DFT results

formula  space group  system  theory  theoretical direct gap E_g,dir [eV]  measured
tetragonal Cs₂KSnOF₅  I4mm, #107  -  HSE06  4.713  -
Li4Ba2SrCaP4  C2/m  +1.5% uniaxial strain along [100]  r²SCAN  1.341  -
monoclinic ordered Sn₀.₄₅Ge₀.₁₅Si₀.₄  C2, #5  +1% uniaxial strain along [001]  HSE06  0.416  -
monoclinic ordered BBr₁.₅I₁.₅  Pm, #6  at 4 GPa  BLYP+D3(BJ)  2.308  -
Pb2CdBr6  P-31m  -  DSH  4.373  -
triclinic YBrClI  P-1, #2  -1% uniaxial strain along [010]  RS-DDH  4.148  -
orthorhombic I₃F  Cmc2₁, #36  -  rev-vdW-DF2  1.246  -
Ga2SeTe2  Imm2  -  HSE06  1.965  Ga2SeTe2 (defect zincblende, vacancies without long-range order, F-43m): band gap = 1.27 eV (optical transmission and reflectance)
trigonal NaGeBiTe₃  P3m1, #156  -  r²SCAN  1.312  -
triclinic C₆H₈O₄  P1, #1  -  LDA  3.179  -
tetragonal ordered Mg₀.₅Cd₀.₅Se  I-42d, #122  -  DD-RSH-CAM  2.951  -
Sc2S3  Fddd  -1.6% uniaxial strain along [001]  LDA  0.814  unstrained Sc2S3 (Fddd): band gap = 2.8 eV
orthorhombic CClN  Pmmn, #59  on the lattice of CBrN  HSE06+D3  7.397  -
rhombohedral RbK₄CuAs₂  R-3m, #166  -  M06-HF  5.542  -
B2PAs  P3m1  +2.4% biaxial strain in the (0001) plane  PBEsol  1.942  -
triclinic C₁₄H₁₄N₄O₄  P-1, #2  -  LDA  1.528  -